With PBEsol, we obtain for delafossite CuYO2 (R-3m) a low-frequency dielectric constant of 10.9.

Calculations on tantalum niobium selenide (TaNbSe$_5$) (Imma) with MACE-MPA-0 (machine-learned potential) (remark: without LO-TO splitting) yield a highest-frequency Γ mode without LO–TO splitting of 243 cm^-1.

With SCAN, we obtain for tungsten molybdenum silicide (WMoSi$_4$) (Cmme) (remark: doubtful: it includes the strain energy of another functional's geometry) a ΔH$_f$ of -0.37 eV per atom.

With LDA, we obtain for thallium indium selenide (TlInSe$_3$) (R3m) a ΔH$_f$ of -0.31 eV per atom.

Calculations on KSrCO3F (P-6m2) (+4.5% uniaxial strain along [0001]) with PBE+D3(BJ)-ATM yield a low-frequency dielectric constant of 10.9.

With SevenNet-l3i5 (machine-learned potential), we obtain for SnSi$_5$C$_6$ (Cm) (+1.5% strain applied along the [001] axis) a total energy per atom referenced to zero strain of 3.127 meV atom⁻¹ and an applied uniaxial stress (σ > 0 for tension) of 5.875 GPa.

With PBEsol, we obtain for KYHf2Se6 (Amm2) (on the lattice of KYHf2S6) (remark: doubtful: the gap is so narrow that the bands may be crossed or inverted) a calculated energy band gap of 0.03 eV.

Calculations on Hf$_5$N$_5$O$_2$ (C2/m) with PBE yield a unit-cell parameter a of 10.44 Å, a cell length b of 3.078 Å, a c-axis length of 9.149 Å, a ρ$_{calc}$ of 11.65 g/cc, an average nearest-neighbor distance ⟨d$_{NN}$⟩ of 2.180 Å and a lattice parameter β (conventional cell) of 105.5 °.

Calculations on lanthanum copper sulfide (LaCuS$_2$) (P2$_1$/c) (-2% strain applied along the [010] axis) with SevenNet-0 (machine-learned potential) yield an average volume per atom of 20.7 Å^3/atom. Experiment gives unstrained LaCuS2 (P21/c) a volume of 20.70 Å³/atom (diffraction).

Calculations on Li3SbS3 (R3c) with PBEsol yield a ρ$_{calc}$ of 2.968 g/cc, an average nearest-neighbor distance ⟨d$_{NN}$⟩ of 2.401 Å, a unit-cell parameter a of 10.56 Å, a c-axis length of 8.297 Å and an avg. NN distance at the Li site (3 neighbors) of 2.453 Å.

Calculations on hexagonal potassium antimonide with revPBE yield a lowest zone-centre optic mode frequency (negative when imaginary) of 36.06 cm^-1.

Calculations on Ge$_2$SeTe (P3m1) (+1.5% strain along [11$\bar{2}$0], no Poisson relaxation) with PBEsol yield a hole effective mass (harmonic mean over directions) of 0.096 m₀, a total energy per atom referenced to zero strain of 1.628 meV atom⁻¹ and an applied uniaxial stress (σ > 0 for tension) of 1.616 GPa.

With PBE, we obtain for Mg2Cd4ZnHgTe8 (Imm2) (-1% biaxial strain in the (001) plane) a calculated energy band gap of 0.62 eV.

Calculations on TlGaSeTe (C2) with HSE06@PBE yield a calculated energy band gap of 0.61 eV.

Calculations on CuSbF$_4$ (Cmmm) with PBE yield an average volume per atom of 15.7 Å^3/atom.

Calculations on Sn3Ge5 (P3m1) (+0.75% uniaxial strain along [11-20]) with GFN1-xTB (tight binding) yield a total energy per atom referenced to zero strain of 0.100 meV atom⁻¹ and an applied uniaxial stress (σ > 0 for tension) of 0.222 GPa.